ZrSi4C5 (Imm2); DFT-PBE; density 3.777 g/cm3; average nearest-neighbor distance 1.922 angstrom; a 3.177 angstrom; b 16.34 angstrom; lattice parameter c 4.466 angstrom; average Zr-site bond length (4 nearest neighbors) 2.167 angstrom
InGa4ScN6 (P3m1); DFT-PBEsol; density 5.787 g/cm3; average nearest-neighbor distance 1.971 angstrom; a 3.287 angstrom; lattice parameter c 16.02 angstrom; average Sc-site bond length (4 nearest neighbors) 2.048 angstrom
La4Al3FeO12 (Im-3m), +1.2% biaxial strain in the (001) plane; DFT-PBE; density 6.528 g/cm3; average nearest-neighbor distance 2.061 angstrom
B2 CoFe; DFT-PBEsol; density 8.662 g/cm3; average nearest-neighbor distance 2.427 angstrom; a 2.802 angstrom; shortest Co–X distance (X any atom) 2.427 angstrom [lab value: density = 8.2 g/cm³ (wairauite), a = 2.85 Å (B2, 298 K)]
Ta2Mo4Co7 (R3m); DFT-PBEsol; density 11.78 g/cm3; average nearest-neighbor distance 2.455 angstrom; a 4.728 angstrom; lattice parameter c 25.31 angstrom; average distance from the Ta site to its first coordination shell 2.792 angstrom
SrTiO3 (R3m); DFT-PBE; density 4.940 g/cm3; average nearest-neighbor distance 2.059 angstrom; a 5.581 angstrom; lattice parameter c 6.859 angstrom; average Sr-site bond length (12 nearest neighbors) 2.795 angstrom [lab value: SrTiO3 (perovskite, cubic, Pm-3m): density = 5.116 g/cm³ (298 K, X-ray)]
Co2Br3I (P-6m2); DFT (LDA); density 5.776 g/cm3; average nearest-neighbor distance 2.377 angstrom; a 4.027 angstrom; lattice parameter c 9.920 angstrom; average Co-site bond length (5 nearest neighbors) 2.387 angstrom
Ba3Sc2O6 (I4/mmm); DFT-PBEsol; density 5.524 g/cm3; average nearest-neighbor distance 2.195 angstrom; a 4.121 angstrom; average Sc-site bond length (5 nearest neighbors) 2.064 angstrom
AlYLu2O6 (R32); DFT-PBEsol; density 7.197 g/cm3; average nearest-neighbor distance 1.971 angstrom; a 5.543 angstrom; lattice parameter c 14.61 angstrom; average Al-site bond length (3 nearest neighbors) 1.772 angstrom
ScAl3O6 (R3); DFT-PBE; density 3.889 g/cm3; average nearest-neighbor distance 1.900 angstrom; a 4.956 angstrom; lattice parameter c 13.36 angstrom; average Sc-site bond length (6 nearest neighbors) 2.121 angstrom
MgCuO2 (P-6m2); DFT-PBEsol; density 4.609 g/cm3; average nearest-neighbor distance 2.015 angstrom; a 3.490 angstrom; lattice parameter c 4.095 angstrom; average Cu-site bond length (5 nearest neighbors) 2.028 angstrom
MgAl2HfO6 (R32); DFT-PBE; density 6.038 g/cm3; average nearest-neighbor distance 1.927 angstrom; a 5.158 angstrom; lattice parameter c 12.63 angstrom; average Mg-site bond length (3 nearest neighbors) 2.016 angstrom
InAl3O6 (R-3); DFT-r2SCAN; density 4.822 g/cm3; average nearest-neighbor distance 1.888 angstrom; a 5.048 angstrom; lattice parameter c 13.66 angstrom; average In-site bond length (6 nearest neighbors) 2.156 angstrom
MnCr2O4 (Fd-3m); DFT-r2SCAN; density 4.942 g/cm3; average nearest-neighbor distance 2.003 angstrom; a 8.431 angstrom; average Cr-site bond length (6 nearest neighbors) 2.000 angstrom [lab value: density = 4.9 g/cm³ (spinel, X-ray density), a = 8.436 Å (spinel)]
CdHgS2 (P4/mmm); DFT-PBE; density 7.396 g/cm3; average nearest-neighbor distance 2.764 angstrom; a 3.913 angstrom; lattice parameter c 5.528 angstrom; average Cd-site bond length (6 nearest neighbors) 2.766 angstrom
AuPZr2O6 (P4/mmm); DFT-PBEsol; density 6.469 g/cm3; average nearest-neighbor distance 2.168 angstrom; a 3.957 angstrom; lattice parameter c 8.303 angstrom; average P-site bond length (12 nearest neighbors) 2.608 angstrom
Sr2HfSnO6 (Fm-3m); DFT-r2SCAN; density 6.911 g/cm3; average nearest-neighbor distance 2.208 angstrom; a 8.175 angstrom; average Sn-site bond length (6 nearest neighbors) 2.035 angstrom
Sc2FeBiO6 (R3); DFT-PBEsol; density 6.145 g/cm3; average nearest-neighbor distance 2.055 angstrom; a 5.421 angstrom; lattice parameter c 14.35 angstrom; average Fe-site bond length (6 nearest neighbors) 2.072 angstrom
PdCo (P3m1); DFT-PBE; density 10.30 g/cm3; average nearest-neighbor distance 2.535 angstrom; a 2.683 angstrom; lattice parameter c 8.552 angstrom; average Pd-site bond length (12 nearest neighbors) 2.717 angstrom
SiPdGe (P4/nmm); DFT-PBE; density 6.839 g/cm3; average nearest-neighbor distance 2.568 angstrom; a 3.422 angstrom; lattice parameter c 8.592 angstrom; average Si-site bond length (12 nearest neighbors) 2.939 angstrom
η-Cu2In; DFT-r2SCAN; density 8.976 g/cm3; average nearest-neighbor distance 2.583 angstrom; a 4.416 angstrom; lattice parameter c 5.299 angstrom; average distance from the Cu site to its first coordination shell 2.799 angstrom [lab value: a = 4.27, c = 5.24 Å (NiAs type, composition may deviate from nominal)]
Ta4CN (P312); DFT-PBEsol; density 15.61 g/cm3; average nearest-neighbor distance 2.154 angstrom; a 5.314 angstrom; lattice parameter c 9.785 angstrom
MnP-type NiSi; DFT-PBEsol; density 6.095 g/cm3; average nearest-neighbor distance 2.266 angstrom; a 5.133 angstrom; b 3.327 angstrom; lattice parameter c 5.538 angstrom; average Si-site bond length (6 nearest neighbors) 2.332 angstrom [lab value: density = 5.86 g/cm³ (B31 (MnP type)), a = 5.178, b = 3.331 Å (orthorhombic Pnma, Pnma setting, powder XRD, on the paper's own axes)]
LiBiO3 (R-3c); DFT-PBE; density 7.074 g/cm3; average nearest-neighbor distance 1.967 angstrom; a 5.450 angstrom; lattice parameter c 14.45 angstrom; average Bi-site bond length (6 nearest neighbors) 2.137 angstrom